Simulation summary

With PBEsol, we obtain for Ba2As (space group Fm-3m) a D(E) averaged from about 0.2 eV below to about 0.2 eV above EF of 0.818 states/eV per atom, a mean carrier speed at the Fermi energy of 3.437 10⁵ m/s, a direction-averaged Drude plasma frequency of 2.718 eV and a (ρλ)_avg over directions of 25.74 10⁻¹⁶ Ω m².

Calculations on Sc3MgO (space group Pm-3m) with MS0 yield a heat of formation of -1.28 eV atom⁻¹.

Calculations on RuBiSe (space group P2_1/c) with SCAN yield a me* of 0.51 mₑ.

Calculations on ZnPbF6 (space group R-3) (ε_[1-100] = +2%, uniaxial) with PBE0+SOC (remark: without LO-TO splitting) yield a highest optical phonon frequency at Γ of 587 cm^-1.

With HSE06+D3(BJ), we obtain for Na2ThBr6 (space group P-31m) an atomic volume of 31.4 Å^3/atom.

Calculations on SrCa4O5 (space group C2/m) (under biaxial strain of +0.8% in the (001) plane) with r2SCAN yield an atomic volume of 14.6 Å^3/atom.

With HSEsol+SOC, we obtain for AlLaPt (space group P4/nmm) a calculated band gap of 0.00 eV.

Calculations on Ti5Ru4Al (space group P4/mmm) with PBEsol yield a K0 of 198 GPa.

Calculations on FrTl2Cl3 (space group I4/mmm) with PBEsol yield an atomic volume of 36.0 Å^3/atom.

With HSE06, we obtain for NiAg3In2 (space group P2/m) a heat of formation of -0.03 eV atom⁻¹.

Calculations on RbKGaF5 (space group Pmmm) with PBEsol yield an atomic volume of 17.8 Å^3/atom.

With r2SCAN+rVV10, we obtain for MgGeS2 (space group P6_3mc) a me* of 0.41 mₑ.

With r2SCAN+rVV10, we obtain for LuScInF7 (space group Amm2) a calculated band gap of 4.14 eV.

Calculations on ZnS (space group P3m1) (under biaxial strain of -0.5% in the (10-10) plane) with Stillinger-Weber (force field) yield an atomic volume of 19.7 Å^3/atom. In experiments on unstrained ZnS (16-layer polytype, P63mc), the volume is 19.78 Å³/atom (diffraction).

Calculations on SrAg2SiS4 (space group I222) with SCAN0 yield a calculated band gap of 2.66 eV. When SrAg2SiS4 (tetragonal Ag2BaGeS4 type, I-42m) is measured, the band gap is 2.08 eV (powder, diffuse reflectance).

Calculations on NiCuSb2 (space group P-3m1) ((11-20) plane strained biaxially by +2%, remaining dimensions unchanged) with TPSS yield a D(E) averaged from about 0.2 eV below to about 0.2 eV above EF of 0.385 states/eV per atom and a mean carrier speed at the Fermi energy of 7.292 10⁵ m/s.

With DD-r2SCANH, we obtain for Br3F (space group Cmc2_1) (under an applied pressure of 2 GPa) a calculated band gap of 3.29 eV.

Calculations on Zr2MoAu (space group P4/mmm) (+1.5% [100]/[001] shear strain) with PBEsol yield a D(E) averaged from about 0.2 eV below to about 0.2 eV above EF of 0.781 states/eV per atom, a mean carrier speed at the Fermi energy of 3.936 10⁵ m/s, a strain energy per atom of 0.452 meV per atom and a shear stress σs of 0.551 GPa.

With PBEsol, we obtain for Al2TeSe4 (space group I4/m) an average high-frequency dielectric constant of 9.593 and a static refractive index n(0) averaged over directions of 3.097.

Calculations on Rh10SnPb (space group C2/m) with r2SCAN yield a lattice parameter a of 7.785 Å, a unit-cell parameter b of 7.825 Å, a cell length c of 6.172 Å, a ρ of 12.61 g cm⁻³, a mean distance to the closest neighbouring atom of 2.693 Å and a β (conventional cell) of 108.4 degrees.

Calculations on Ti2Ge5C7 (space group R3m) (under biaxial strain of +1.2% in the (0001) plane) with r2SCAN0 yield a calculated lowest direct bandgap of 3.171 eV.

With optB86b-vdW, we obtain for Ga2AlP2As (space group P-3m1) (with the lattice vectors of In2AlP2As) a D(E) averaged from about 0.2 eV below to about 0.2 eV above EF of 0.521 states/eV per atom.

Calculations on CoRh2Pt (space group I-4m2) with HSE06 yield a D(E) averaged from about 0.2 eV below to about 0.2 eV above EF of 0.603 states/eV per atom, a near-EF spin polarization of 29.34 % and a largest single-site spin moment (m_max) of 2.494 μ_B.

Calculations on FeIr2Rh (space group I-4m2) (under an applied pressure of 4 GPa) with LDA (remark: doubtful) yield an atomic volume of 12.7 Å^3/atom.

With HSE06, we obtain for Cs3OI (space group Pm-3m) an atomic volume of 40.9 Å^3/atom.

With mBEEF, we obtain for C54 TiSi2 (space group Fddd) (-0.8% biaxial strain in the (100) plane) a calculated band gap of 0.00 eV. In experiments on unstrained TiSi2 (Fddd), the band gap is 0 eV (a metal, no gap).

With HSE06, we obtain for Cs2CdZrO4 (space group I-4) a calculated band gap of 4.47 eV.

With PBEsol, we obtain for ZrCu2Ge (space group Fm-3m) a D(E) averaged from about 0.2 eV below to about 0.2 eV above EF of 0.385 states/eV per atom, a mean carrier speed at the Fermi energy of 5.312 10⁵ m/s, a C11 of 125.6 GPa, a C12 of 136.3 GPa and a C44 of 9.01 GPa.

Calculations on GaAl3P3Sb (space group P3m1) with MS2 yield a me* of 0.18 mₑ.

With r2SCAN, we obtain for Ta2O5 (space group C2/m) (-1% biaxial strain in the (100) plane) a strain energy per atom of 1.641 meV per atom and an average in-plane stress (σxx + σyy)/2 (tensile > 0) of -1.513 GPa.

Calculations on Y2GeO5 (space group Cmc2_1) (with the lattice vectors of Bi2GeO5) with HSE06 yield a calculated lowest direct bandgap of 4.445 eV.

With r2SCAN, we obtain for SrPtZn (space group P-6m2) a bulk resistivity × MFP, c direction of 24.17 10⁻¹⁶ Ω m².